DFT results

| Crystal | Symmetry | System | expt. | Method | Result |
|---|---|---|---|---|---|
| Ti₄HfCN₄ | No. 160 | - | - | r²SCAN+SOC | atomic volume 10.1 Å³/atom |
| disilicon dinitride oxide (Si₂N₂O) | No. 36 | +3% biaxial strain parallel to (001) | - | DFT (PBEsol) | maximum first-shell Si–neighbour separation r_max 1.760 Å; strain component in the direction normal to (001) -1.119 % |
| TaWRu₂ | No. 47 | at 20 GPa | - | PW91 | mean density of states in a window of roughly ±0.2 eV centred on E_F 0.957 states/eV per atom; mean magnitude of the group velocity on the Fermi surface 4.633 10⁵ m/s |
| cobalt(II) bromide (CoBr₂) | - | 2D form | - | DFT (r2SCAN) | ionisation energy 6.72 eV |
| zinc blende ZnS | No. 216 | -2% biaxial strain parallel to (111) | unstrained ZnS (cubic, F-43m): static permittivity 8.4 | DFT (PBE) | total (electronic + ionic) dielectric constant 9.0 |
| Fe₂CoPtNi₄ | No. 47 | - | - | PW91 | mean density of states in a window of roughly ±0.2 eV centred on E_F 0.617 states/eV per atom; degree of spin polarisation around E_F -45.22 %; largest atomic spin magnetic moment 2.847 μB |
| SiO2 | P213 | +2.4% uniaxial strain along [110] | SiO2 (amorphous): electron mass 0.5 m_e (film, tunnelling effective mass, thermally grown thin oxide, Fowler-Nordheim tunnelling) | PBE+D3 | CBM effective mass 0.61 m_0 |
| BiSbNb₂Cl₁₆ | No. 5 | uniaxially strained by +1% along [010] | - | PBE+D3(BJ) | atomic volume 28.8 Å³/atom |
| Mn₂CuAuIn₈ | No. 89 | - | - | DFT (PBE) | E_f 0.00 eV atom⁻¹ |
| GeSi₁₃ | No. 160 | uniaxially strained by -2% along [11̄00] | - | Tersoff (force field) | strain energy 3.517 meV atom⁻¹; axial stress under uniaxial loading (tensile positive) -2.755 GPa |
| AuBiS₂ | No. 156 | - | - | DFT (LDA) | mean density of states in a window of roughly ±0.2 eV centred on E_F 0.259 states/eV per atom; mean magnitude of the group velocity on the Fermi surface 5.027 10⁵ m/s |
| antiperovskite Fe₃AlC | - | - | - | DFT (PBEsol) | wavenumber of the lowest-lying optical phonon at the Brillouin zone centre (negative if imaginary) 170.2 cm^-1 |
| MgCdNF | No. 187 | at 5 GPa | - | CHGNet 0.3.0 (machine-learned potential) | atomic volume 14.1 Å³/atom |
| halite (sodium chloride) | - | uniaxially strained by +1.5% along [111] | unstrained NaCl (Fm-3m): volume 22.42 Å³/atom (295 K, diffraction) | DFT (PBEsol) | atomic volume 22.0 Å³/atom |
| SnSc₂Te₄ | - | 2D form | - | hybrid DFT (HSE06) | calculated smallest valence-to-conduction band gap at the same k-point 1.623 eV |
| Cd₂SnCuO₄ | No. 99 | - | - | r²SCAN+D3(BJ) | mean density of states in a window of roughly ±0.2 eV centred on E_F 0.120 states/eV per atom |